First-principles data

PBE predicts that La2Ni2Cu4P5 (I4/mmm) has a mean atomic volume of 15.5 Å^3/atom. PET-OMAD-S (machine-learned potential) gives HfNi2Si2 (I4/mmm) a mean atomic volume of 13.3 Å^3/atom. PBEsol gives Fe6AgNi (P-6m2) a mean atomic volume of 11.4 Å^3/atom. PBEsol predicts that SnSi4C5 (I-4) (at 3 gigapascals) has a mean atomic volume of 11.1 Å^3/atom. PBEsol predicts that alpha-Ti (biaxial ε∥ = +1.6%, (0001) plane) has a mean atomic volume of 16.9 Å^3/atom. When unstrained Ti (P63/mmc) is measured, the volume is 17.66 Å³/atom (diffraction). PBEsol predicts that YInAlN3 (Imm2) (at 4 gigapascals) has a mean atomic volume of 11.6 Å^3/atom. SevenNet-0 (machine-learned potential) gives Mg2Cd3S4Se (R3m) a mean atomic volume of 25.7 Å^3/atom. PBE predicts that ZrNbO4 (P2_12_12) has a mean atomic volume of 12.4 Å^3/atom. PBEsol gives WMoN2 (P-3m1) (biaxial ε∥ = -1%, (10-10) plane) a mean atomic volume of 9.8 Å^3/atom. PBEsol predicts that α-Ga2O3 (R-3c) has a mean atomic volume of 9.7 Å^3/atom. Experiment gives Ga2O3 (C2/m) a volume of 10.44 Å³/atom (273 K, diffraction). r2SCAN gives Zr3NbMo2N6 (Cm) (+1% biaxial strain in the (010) plane) a mean atomic volume of 11.7 Å^3/atom. PBE predicts that LiPbN (P4_2/mmc) has a mean atomic volume of 17.6 Å^3/atom. MACE-MPA-0+D3(BJ) (machine-learned potential) gives LiTaO3 (P4/mbm) a mean atomic volume of 11.4 Å^3/atom. Measurements on LiTaO3 (R3c) find a volume of 10.56 Å³/atom (diffraction). PBEsol predicts that YInGa2Al2P6 (Cm) has a mean atomic volume of 22.6 Å^3/atom. r2SCAN gives Sc2InN3 (P-3m1) a mean atomic volume of 11.8 Å^3/atom. PET-MAD-S 1.6 (machine-learned potential) predicts that PbSn4Se5 (I4/mmm) (biaxial ε∥ = -1.6%, (001) plane) has a mean atomic volume of 27.1 Å^3/atom. PBE gives ScAl3B2N6 (P3m1) a mean atomic volume of 9.7 Å^3/atom. LDA gives PbCaTi2O6 (P4/mmm) a mean atomic volume of 11.4 Å^3/atom. LDA gives Sn2TiS6 (C2/m) a mean atomic volume of 20.2 Å^3/atom. PBEsol gives NbMo (Cmmm) (biaxial ε∥ = +1.5%, (100) plane) a mean atomic volume of 16.6 Å^3/atom. PBEsol gives Zr2MoCN2 (P3m1) a mean atomic volume of 11.3 Å^3/atom. MACE-MPA-0 (machine-learned potential) predicts that K2PtCl6-type Rb2HfCl6 has a mean atomic volume of 31.8 Å^3/atom. PBEsol predicts that Au2Al (P6_3/mmc) has a mean atomic volume of 16.3 Å^3/atom. SevenNet-0 (machine-learned potential) predicts that SrSc2HfO6 (R32) has a mean atomic volume of 12.9 Å^3/atom.